- TaNbNi2Al4 (Cm): DFT-PBEsol volume 14.4 Å³ per atom
- Ca2WMoO8 (C2), -3.6% uniaxial strain along [010], other dimensions held: optB88-vdW (remark: doubtful) mean electron mass 6.02 electron masses
- RuCo (P-3m1): DFT-PBE density 10.64 g/cm³, mean distance to the nearest neighbour 2.512 Å, lattice constant a 2.655 Å, lattice constant c 8.175 Å, mean distance from the Co site to its 12 nearest neighbours 2.583 Å
- NbNi (R-3m): DFT (LDA) energy of formation 0.16 eV per atom [measured: Nb6.5Ni6.5 (alloy, R-3m): formation enthalpy -293.8 kJ/mol (calorimetry)]
- SnSiO4 (Cmmm), +1.5% biaxial strain in the (010) plane: PBE0@PBE calculated band gap 4.35 eV
- Au2CuInSn4 (P2/m), +2.25% uniaxial strain along [100]: DFT-PBEsol volume 23.1 Å³ per atom
- α-trisilicon tetranitride (P31c), -1% uniaxial strain along [1-100]: SevenNet-0 (machine-learned potential) volume 10.6 Å³ per atom [measured: unstrained Si3N4 (P31c): volume 10.49 Å³/atom (diffraction)]
- LaYAl2O6 (P4/mmm): DFT-PBE calculated smallest direct gap 3.532 eV
- InScZnO4 (R3m), +2% biaxial strain in the (0001) plane: DFT (LDA) strain normal to the (0001) plane -1.843 %
- β-indium(II) selenide, -0.8% biaxial strain in the (0001) plane: DFT (LDA) volume 27.7 Å³ per atom
- NaAsF6 (sodium hexafluoroarsenate(V)) (R-3): PBE0@PBE calculated smallest direct gap 8.547 eV
- Sr2PbSnO6 (P4/mmm): DFT-PBEsol volume 14.3 Å³ per atom
- PbGa2O4 (Cc), +0.75% biaxial strain in the (001) plane: DFT-PBE volume 16.0 Å³ per atom [measured: unstrained PbGa2O4 (P1): volume 15.07 Å³/atom (diffraction)]
- GaBAs2 (P-4m2): HSE06@PBE calculated smallest direct gap 1.369 eV
- diamond-cubic germanium: PBEsol0 calculated band gap 0.71 eV
- Bi3InSeSTe4, isolated sheet: DFT-PBEsol (remark: doubtful) electron affinity 4.51 eV